hexagonal Ba<sub>2</sub>RhZn (P6<sub>3</sub>/mmc); r2SCAN+rVV10 (remark: the magnetic order is undecided); largest atomic moment: 0.04 μB; magnetisation: 0.05 T; size of the spin polarisation at Fermi level: 12 %
monoclinic NiPdF<sub>8</sub> (C2), (110)-oriented surface, spin polarization neglected; r2SCAN+rVV10 (remark: may be polar); surface energy: 0.62 J/m²
orthorhombic PtSnTe (Pbca), pH: 7, window: potential; a Pourbaix diagram (r2SCAN, with tabulated energies of ions and oxides); driving force to decompose in water at pH 7 and 1.23 V: 2.72 eV per atom; share of its atoms other than O and H that dissolve or leave as gas at pH 7 and 1.23 V: 33 %; volume of the solids with oxygen that it turns into at pH 7 and 1.23 V, over its own: 1.0; lowest potential at which it is stable in water of pH 7: -0.40 V; highest potential at which it is stable in water of pH 7: 0.21 V
hexagonal Ra<sub>3</sub>SnO (P6<sub>3</sub>/mmc), (20-21)-oriented surface; r2SCAN; surface energy: 0.48 J/m²